First-principles data

| formula | space group | system | method | volume [Å³/atom] | observed |
|---|---|---|---|---|---|
| cubic BaO3Zr | - | (001) plane strained biaxially by +4.5% | MACE-MPA-0 (machine-learned potential) | 16 | unstrained BaO3Zr (Pm-3m): volume 14.73 Å³/atom (diffraction) |
| hcp Sc | #194 | 3 GPa | r2SCAN | 24 | Sc (P63/mmc) at ambient pressure: volume 24.97 Å³/atom (diffraction) |